Formula  Symmetry  Case  Functional  Remark  Result  experiment
BaFe2OS2  Pmmn  -  PBEsol  -  density of states within about 0.4 eV of the Fermi level 0.632 states/eV per atom; largest spin moment on one atom 2.986 μB  ordered moment 3.17 μB (for Fe, 1.8 K, neutron powder diffraction)
ZrTa₂C₃  P3̄m1, trigonal  neutral Ta monovacancy, 24-atom cell  LDA  -  density of states within about 0.4 eV of the Fermi level 0.270 states/eV per atom  -
PdNiGe  Pmn2₁, orthorhombic  neutral Pd monovacancy (site 2 of 2), 24-atom cell  LDA  -  density of states within about 0.4 eV of the Fermi level 0.438 states/eV per atom  -
Bi₅Si₃  Pm3̄m, cubic  -  PBE  doubtful  density of states within about 0.4 eV of the Fermi level 0.508 states/eV per atom  -
zirconium mononitride (ZrN)  P6₃/mmc, hexagonal  B atom occupying a N lattice site, under +0.8% of biaxial strain in the (0001) plane, 1 in 18  WC  -  density of states within about 0.4 eV of the Fermi level 0.283 states/eV per atom  -
Hf₃Zr₂C₂N₃  Cm, monoclinic  -  PBE  -  density of states within about 0.4 eV of the Fermi level 0.236 states/eV per atom  -
hexagonal titanium diboride  -  W atom occupying a Ti lattice site, 1 in 8  PBE  -  density of states within about 0.4 eV of the Fermi level 0.210 states/eV per atom  -
Sn3Ge3Si2  P3m1  neutral Sn-on-Si antisite (next to 1 Ge and 3 Sn), 32-atom cell  PBE  -  density of states within about 0.4 eV of the Fermi level 0.098 states/eV per atom  -
platinum diarsenide (PtAs₂)  P3̄m1, trigonal  -  PBE  -  density of states within about 0.4 eV of the Fermi level 0.429 states/eV per atom  -
rock-salt HfN  Fm-3m  W substituting for Hf, 6.25% W  PW91  -  density of states within about 0.4 eV of the Fermi level 0.292 states/eV per atom  -
InGaNAs  P3m1  neutral O interstitial, 36-atom cell  PBE  -  density of states within about 0.4 eV of the Fermi level 0.106 states/eV per atom  -
Mg₂LaNi  Cmcm, orthorhombic  -  PBEsol  -  density of states within about 0.4 eV of the Fermi level 0.616 states/eV per atom  -
Zr₂CoNiIn  Cmmm, orthorhombic  -  WC  -  density of states within about 0.4 eV of the Fermi level 0.711 states/eV per atom  -
Sr₂TiMnO₆  P4/mmm, tetragonal  -  PBEsol  doubtful  density of states within about 0.4 eV of the Fermi level 0.070 states/eV per atom; spin polarisation near the Fermi level 83.71 %  -
cubic SrNbO₃  -  -  optB86b-vdW  -  density of states within about 0.4 eV of the Fermi level 0.248 states/eV per atom  -
SiGe  C2/c, monoclinic  neutral Ge antisite on the Si site, 32-atom cell  GFN1-xTB (tight binding)  -  density of states within about 0.4 eV of the Fermi level 0.216 states/eV per atom  -